DFT results

tetragonal AgAl2SbTe2 (I-4m2)
functional: r2SCAN
electronic part of the relative permittivity at the r²SCAN level: 8.36

monoclinic CsGeMgRbTe4 (C2)
functional: r2SCAN
electronic part of the relative permittivity at the r²SCAN level: 5.13

orthorhombic Br2NbO2Tl (Amm2)
functional: r2SCAN
electronic part of the relative permittivity at the r²SCAN level: 5.15

h-BN (P63/mmc)
functional: r2SCAN
electronic part of the relative permittivity at the r²SCAN level: 3.88
measured: electronic permittivity 4.95 (hexagonal, in the basal plane, 298 K, pyrolytic, infrared reflectance)

trigonal CGaNSi (P3m1)
functional: r2SCAN
electronic part of the relative permittivity at the r²SCAN level: 5.89

Ge2Te3 (C2)
functional: r2SCAN
electronic part of the relative permittivity at the r²SCAN level: 9.84

tetragonal AlCuSe4Zn2 (I-42m)
functional: r2SCAN
electronic part of the relative permittivity at the r²SCAN level: 6.71

triclinic BC2F13OSe (P1)
functional: r2SCAN
electronic part of the relative permittivity at the r²SCAN level: 1.78

monoclinic AlBe2LiS4 (Pc)
functional: r2SCAN
electronic part of the relative permittivity at the r²SCAN level: 4.52

monoclinic lithium metavanadate (C2/c)
functional: r2SCAN
electronic part of the relative permittivity at the r²SCAN level: 3.73

monoclinic AsCsGa2O9RbTa (Pm)
functional: r2SCAN
electronic part of the relative permittivity at the r²SCAN level: 3.15

orthorhombic GeInPSi (Pmc21)
functional: r2SCAN
electronic part of the relative permittivity at the r²SCAN level: 11.84

orthorhombic GeSi5 (Pmma)
functional: r2SCAN
electronic part of the relative permittivity at the r²SCAN level: 12.14

rhombohedral sodium yttrium oxide (NaYO2) (R-3m)
functional: r2SCAN
electronic part of the relative permittivity at the r²SCAN level: 3.35

KPS2 (Cc)
functional: r2SCAN
electronic part of the relative permittivity at the r²SCAN level: 4.16

triclinic NNbO3Zr (P-1)
functional: r2SCAN
electronic part of the relative permittivity at the r²SCAN level: 6.80

monoclinic Ba2Hf5O18Ra4Ti (C2/m)
functional: r2SCAN
electronic part of the relative permittivity at the r²SCAN level: 4.61

orthorhombic BeCo2O4 (Pnma)
functional: r2SCAN
electronic part of the relative permittivity at the r²SCAN level: 8.10

skutterudite Ir2S3Sn3
functional: r2SCAN
electronic part of the relative permittivity at the r²SCAN level: 12.83

tetragonal O8TiZr3 (I-42m)
functional: r2SCAN
electronic part of the relative permittivity at the r²SCAN level: 5.25

orthorhombic AlN2Sc (Pna21)
functional: r2SCAN
electronic part of the relative permittivity at the r²SCAN level: 5.36

orthorhombic As2S2Se (Pmn21)
functional: r2SCAN
electronic part of the relative permittivity at the r²SCAN level: 6.69

chalcopyrite ZnGeP2 (I-42d)
functional: r2SCAN
electronic part of the relative permittivity at the r²SCAN level: 10.57
measured: electronic permittivity 10.07 (chalcopyrite)

double perovskite Ba2O6SbY (Fm-3m)
functional: r2SCAN
electronic part of the relative permittivity at the r²SCAN level: 3.95

Si2(CN2)N2 (Aea2)
functional: r2SCAN
electronic part of the relative permittivity at the r²SCAN level: 3.35

rhombohedral BiCsO6Sc2 (R-3)
functional: r2SCAN
electronic part of the relative permittivity at the r²SCAN level: 3.33

CsRu(CN)3 (P4bm)
functional: r2SCAN
electronic part of the relative permittivity at the r²SCAN level: 4.02

triclinic Mg4O30Zr13 (P-1)
functional: r2SCAN
electronic part of the relative permittivity at the r²SCAN level: 4.47

cubic barium zirconate (Pm-3m)
functional: r2SCAN
electronic part of the relative permittivity at the r²SCAN level: 4.48
measured: electronic permittivity 4

hexagonal MoSe4W (P-6m2)
functional: r2SCAN
electronic part of the relative permittivity at the r²SCAN level: 12.65

tetragonal AsCuKNaS4 (I-4)
functional: r2SCAN
electronic part of the relative permittivity at the r²SCAN level: 5.72

akimotoite (MgSiO3) (R-3)
functional: r2SCAN
electronic part of the relative permittivity at the r²SCAN level: 3.00
measured: MgSiO3 (Pbca): electronic permittivity 2.76 (along a, 60 K, polarised infrared reflectance)